Calculated properties

When Sc6ZrTiO2 (space group Cm) is calculated with MACE-MPA-0 (machine-learned potential), the mean atomic volume is 18.6 Å3/atom.
When YPd₄Cu₂In (space group #166) is calculated with GGA-PBEsol, the formation energy from the elements is -0.47 eV/atom.
When Zr4Ti4CuAg3 (space group Cm) (-1.5% biaxial strain in the (010) plane) is calculated with GGA-PBEsol, the mean atomic volume is 17.9 Å3/atom.
When PdCo₄Ag (space group #216) is calculated with EAM (force field), the Voigt–Reuss–Hill shear modulus is 61.77 GPa, the E_VRH is 165.3 GPa, the elastic stiffness c11 is 235.8 GPa, the elastic stiffness c12 is 136.9 GPa, the elastic stiffness c44 is 71.67 GPa and the Poisson's ratio from the Hill-averaged bulk and shear moduli is 0.338.
When Ni₅Co₂Sn (space group #139) (P = 5 GPa) is calculated with r²SCAN, the mean density of states in a window of roughly ±0.2 eV centred on EF is 0.766 states/eV per atom, the near-EF spin polarization is -54.93 % and the maximum atom-resolved spin moment is 2.011 μB.
When SrMnAlIn₂ (space group #123) is calculated with r²SCAN (remark: not the ground state; doubtful; without LO-TO splitting), the top zone-centre optical mode is 419 1/cm.
When ZrTi₅AlP₂ (space group #38) (using the ZrTi₅AlAs₂ cell parameters) is calculated with r²SCAN, the mean density of states in a window of roughly ±0.2 eV centred on EF is 0.451 states/eV per atom.
We ran optB88-vdW on Pd2S3 (space group R-3m) and found that its mean atomic volume is 17.2 Å3/atom.
We ran SCAN on NaSnCl₃ (space group #6) and found that its calculated electronic band gap is 3.36 eV.
We ran GGA-PBEsol on LiAg₂TaSe₄ (space group #111) and found that its density is 5.206 g/cm³, its average nearest-neighbor distance ⟨dNN⟩ is 2.499 Å, its unit-cell parameter a is 6.030 Å, its cell length c is 6.312 Å and its average nearest-neighbor distance at the 4-coordinate Ta site is 2.444 Å.
We ran HSE on ZrGe2 (space group P6222) and found that its mean density of states in a window of roughly ±0.2 eV centred on EF is 0.315 states/eV per atom.
When CoAg2CuIn2 (space group P3m1) is calculated with GGA-PBEsol, the mean density of states in a window of roughly ±0.2 eV centred on EF is 0.659 states/eV per atom, the near-EF spin polarization is -45.18 % and the maximum atom-resolved spin moment is 0.774 μB.
When C₆H₆N₂O₄S (space group #9) (P = 4.5 GPa) is calculated with HSE06+D3, the calculated smallest direct gap is 3.519 eV.
We ran PET-OMat-S (machine-learned potential) on AgPS (space group Pnma) and found that its formation energy from the elements is -0.12 eV/atom.
We ran PET-OMat-S+D3(BJ) (machine-learned potential) on ordered MoS₀.₅Se₁.₅ (space group #156) ((0001) in-plane biaxial strain of -1.5%) and found that its lowest zone-center optical phonon frequency (negative if imaginary) is 26.33 1/cm.
When Co₄FePtNi₁₂ (space group #2) (under uniaxial strain of +2% in the [100] direction, other dimensions fixed) is calculated with r²SCAN, the mean density of states in a window of roughly ±0.4 eV centred on EF is 0.948 states/eV per atom, the near-EF spin polarization is -70.10 %, the maximum atom-resolved spin moment is 3.118 μB, the strain-induced change in total energy is 4.921 meV atom⁻¹ and the uniaxial stress (+ tensile, − compressive) is 6.910 GPa.
When CH₄N₂Te (space group #14) is calculated with HSE06+D3, the density is 2.382 g/cm³, the average nearest-neighbor distance ⟨dNN⟩ is 1.188 Å, the unit-cell parameter a is 4.659 Å, the b-axis lattice constant is 7.686 Å, the cell length c is 13.60 Å and the lattice angle β of the conventional cell is 100.7 deg.
We ran r²SCAN on SnCdTe₂ (space group #160) and found that its average electron effective mass is 0.46 m_e.
Experimentally, BiAsO4 (phase not stated) has a formation enthalpy of -795.21 kJ/mol (298.15 K). We ran HSE on BiAsO4 (space group I41/amd) and found that its formation energy from the elements is -1.34 eV/atom.
When AuBSe₂ (space group #122) is calculated with r2SCAN+D3(BJ)-ATM+SOC, the formation energy from the elements is 0.05 eV/atom.
When NpSbS (space group #129) is calculated with HSE, the mean density of states in a window of roughly ±0.2 eV centred on EF is 0.093 states/eV per atom, the near-EF spin polarization is 62.18 % and the maximum atom-resolved spin moment is 3.702 μB.
We ran r²SCAN on NbCo3B2 (space group P6/mmm) and found that its formation energy from the elements is -0.33 eV/atom.
When Cu₄FeSi₂S₇ (space group #5) is calculated with GGA-PBEsol (remark: not the ground state), the mean atomic volume is 17.1 Å3/atom.
When HfO₃ (space group #63) ((010) in-plane biaxial strain of -0.5%) is calculated with HSE06+D3(BJ), the calculated electronic band gap is 5.19 eV.
Experiment gives unstrained CuCNS (Pbca) a volume of 16.53 Å³/atom (diffraction). When β-CuCNS (space group #186) (uniaxial strain ε = -2.4% along [11̄00]) is calculated with GGA-PBEsol, the mean atomic volume is 16.5 Å3/atom.
When ZnScAlSeTe₃ (space group #1) is calculated with GGA-PBEsol, the density is 4.728 g/cm³, the average nearest-neighbor distance ⟨dNN⟩ is 2.540 Å, the unit-cell parameter a is 5.831 Å, the b-axis lattice constant is 5.883 Å, the cell length c is 7.369 Å and the average nearest-neighbor distance at the 4-coordinate Sc site is 2.729 Å.
We ran GGA-PBEsol on Fe3PtNi4 (space group Pmmm) (+1% uniaxial strain along [100]) and found that its mean density of states in a window of roughly ±0.2 eV centred on EF is 0.887 states/eV per atom, its near-EF spin polarization is -58.91 %, its maximum atom-resolved spin moment is 2.841 μB, its strain-induced change in total energy is 0.987 meV atom⁻¹ and its uniaxial stress (+ tensile, − compressive) is 2.872 GPa.
When Pt₂PdNi₃ (space group #156) is calculated with SevenNet-l3i5 (machine-learned potential) (remark: without LO-TO splitting), the top zone-centre optical mode is 268 1/cm.
When Zn₄Sn₃SiP₈ (space group #5) ((001) in-plane biaxial strain of -1.2%) is calculated with HSE, the calculated electronic band gap is 1.92 eV.
When HfZr₂SiC₄ (space group #156) (P = 10 GPa) is calculated with HSE, the calculated smallest direct gap is 1.630 eV and the directionally averaged hole effective mass (harmonic mean) is 1.076 m_e.
We ran GW (G₀W₀@r2SCAN) on Ba₄BiTe₂I (space group #139) and found that its calculated smallest direct gap is 1.484 eV.
When YScSb (space group #139) is calculated with N12 (remark: without LO-TO splitting), the top zone-centre optical mode is 263 1/cm.